DFT results

## Ir3Si (I4/mcm), compare: mixture
DFT-LDA results
DFT-LDA atomic volume: 13.38 A^3/atom
LDA-calculated formation enthalpy ΔHf at 0 K: -0.404 eV atom⁻¹
measured: formation enthalpy -36.7 kcal/mol (298 K)

## pyrite-type MgO2, compare: mixture
DFT-LDA results
DFT-LDA atomic volume: 9.07 A^3/atom
LDA-calculated formation enthalpy ΔHf at 0 K: -2.038 eV atom⁻¹
measured: formation enthalpy -148.9 kcal/mol (298 K)

## ZrIr2 (Fd-3m), compare: structure
DFT-LDA results
DFT-LDA atomic volume: 16.24 A^3/atom
LDA-calculated formation enthalpy ΔHf at 0 K: -0.685 eV atom⁻¹
measured: volume 16.61 Å³/atom (diffraction)

## L12 Pd3Pb, compare: elements
DFT-LDA results
DFT-LDA atomic volume: 15.99 A^3/atom
LDA-calculated formation enthalpy ΔHf at 0 K: -0.307 eV atom⁻¹
measured: volume 16.16 Å³/atom (diffraction), formation enthalpy -118 kJ/mol, or -0.307 eV per atom (give or take 0.032, by direct synthesis calorimetry)

## ZrTiN2 (R-3m), compare: mixture
DFT-LDA results
DFT-LDA atomic volume: 10.34 A^3/atom
LDA-calculated formation enthalpy ΔHf at 0 K: -2.091 eV atom⁻¹

## La3Mg3Ni2Au (P-62m), compare: mixture
DFT-LDA results
DFT-LDA atomic volume: 21.50 A^3/atom
LDA-calculated formation enthalpy ΔHf at 0 K: -0.382 eV atom⁻¹

## Os4B5 (P63/mmc), compare: mixture
DFT-LDA results
DFT-LDA atomic volume: 9.63 A^3/atom
LDA-calculated formation enthalpy ΔHf at 0 K: -0.264 eV atom⁻¹